{"compound": "MgZnO2", "space_group": "P3m1", "system": "P3m1 configuration, 33% heteroatomic pairs", "method": "rigid-ion Morse (force field)", "cell volume per atom [Å³ per atom]": 11.8}
{"compound": "CdHgS2", "space_group": "R3m", "method": "GGA-PBE", "cell volume per atom [Å³ per atom]": 26.7}
{"compound": "RuCoNi", "space_group": "I4mm", "method": "GGA-PBEsol", "cell volume per atom [Å³ per atom]": 11.4}
{"compound": "La2PbTiO6", "space_group": "R-3", "method": "GGA-PBE", "cell volume per atom [Å³ per atom]": 15.4}
{"compound": "Ni3Pd3InSn", "space_group": "Pmm2", "method": "GGA-PBEsol", "cell volume per atom [Å³ per atom]": 15.4}
{"compound": "TiMoSi2", "space_group": "Pmm2", "system": "under biaxial strain of +0.75% in the (001) plane", "method": "DFT-LDA", "cell volume per atom [Å³ per atom]": 14.1}
{"compound": "CdHg3Zn2O6", "space_group": "P3m1", "system": "6 GPa", "method": "GGA-PBEsol", "cell volume per atom [Å³ per atom]": 14.2}
{"compound": "inverse perovskite La3InN", "system": "under biaxial strain of -2% in the (001) plane", "method": "optB88-vdW", "cell volume per atom [Å³ per atom]": 26.8, "observed": "unstrained La3InN (Pm-3m): volume = 26.96 Å³/atom (diffraction)"}
{"compound": "KSrHfBiO6", "space_group": "F-43m", "system": "under biaxial strain of -1.5% in the (111) plane", "method": "PET-OMat-S+D3(BJ) (machine-learned potential)", "cell volume per atom [Å³ per atom]": 14.1}
{"compound": "HfNbTi2Si4", "space_group": "Pmmm", "method": "r²SCAN", "cell volume per atom [Å³ per atom]": 15.6}
{"compound": "AlN", "method": "PET-OMAD-S (machine-learned potential)", "cell volume per atom [Å³ per atom]": 10.5, "observed": "volume = 10.43 Å³/atom (diffraction)"}
{"compound": "Ir2Si", "space_group": "P6_3/mmc", "system": "5 GPa", "method": "GGA-PBEsol", "cell volume per atom [Å³ per atom]": 13.3}
{"compound": "Ge3N4", "space_group": "I-43d", "method": "revPBE+D3(BJ)", "cell volume per atom [Å³ per atom]": 11.5}
{"compound": "LaTaO4", "space_group": "P-4m2", "method": "SevenNet-l3i5 (machine-learned potential)", "cell volume per atom [Å³ per atom]": 12.8, "observed": "LaTaO4 (Cmc21): volume = 13.70 Å³/atom (diffraction)"}
{"compound": "Mg5LaY4", "space_group": "P4/mmm", "method": "optB88-vdW", "cell volume per atom [Å³ per atom]": 27.6}
{"compound": "FeNiSi2", "space_group": "P2_1", "system": "under biaxial strain of -1.5% in the (001) plane", "method": "MACE-MPA-0 (machine-learned potential)", "cell volume per atom [Å³ per atom]": 10.5}
{"compound": "Sn2Si3", "space_group": "Imm2", "method": "PET-OMAD-S (machine-learned potential)", "cell volume per atom [Å³ per atom]": 25.3}
{"compound": "HgZnSSe", "space_group": "P3m1", "method": "Stillinger-Weber (force field)", "cell volume per atom [Å³ per atom]": 23.9}
{"compound": "RuNiSi2", "space_group": "P2_1", "system": "[010] axis strained uniaxially by -1%", "method": "MACE-MPA-0 (machine-learned potential)", "cell volume per atom [Å³ per atom]": 12.1}
{"compound": "H4PF", "space_group": "P6_3mc", "method": "PET-OMAD-S (machine-learned potential)", "cell volume per atom [Å³ per atom]": 15.5}
{"compound": "SnCdO2", "space_group": "P4mm", "method": "DFT-LDA", "cell volume per atom [Å³ per atom]": 16.1}
{"compound": "trigonal Te", "method": "PET-MAD-S 1.6 (machine-learned potential)", "cell volume per atom [Å³ per atom]": 36.5, "observed": "volume = 33.99 Å³/atom (diffraction)"}
{"compound": "In4AlNP4", "space_group": "R3m", "method": "r²SCAN", "cell volume per atom [Å³ per atom]": 22.6}
{"compound": "GaAlO3", "space_group": "R3c", "method": "PET-OMat-S (machine-learned potential)", "cell volume per atom [Å³ per atom]": 9.4}
{"compound": "MnCoSi", "space_group": "Pnma", "method": "MACE-MPA-0 (machine-learned potential)", "cell volume per atom [Å³ per atom]": 12.0, "observed": "volume = 12.27 Å³/atom (diffraction)"}
{"compound": "WMo3S8", "space_group": "Pmm2", "system": "under biaxial strain of +3% in the (010) plane", "method": "PBE+D3(BJ)", "cell volume per atom [Å³ per atom]": 18.2}
{"compound": "CaCu3Zn2", "space_group": "Cmmm", "method": "GGA-PBE", "cell volume per atom [Å³ per atom]": 16.1}
{"compound": "Ta2CSi", "space_group": "Pmmn", "system": "3 GPa", "method": "r2SCAN+SOC", "cell volume per atom [Å³ per atom]": 13.8}
{"compound": "BiTiO3", "space_group": "Pm-3m", "system": "6 GPa", "method": "revTPSS", "cell volume per atom [Å³ per atom]": 11.9}
{"compound": "BAl3As4", "space_group": "Pm", "method": "GGA-PBE", "cell volume per atom [Å³ per atom]": 21.0}
{"compound": "Al2TeSe", "space_group": "P4/mmm", "method": "r²SCAN", "cell volume per atom [Å³ per atom]": 20.9}
{"compound": "half-Heusler LuNiBi", "method": "PET-OMat-S+D3(BJ) (machine-learned potential)", "cell volume per atom [Å³ per atom]": 21.0}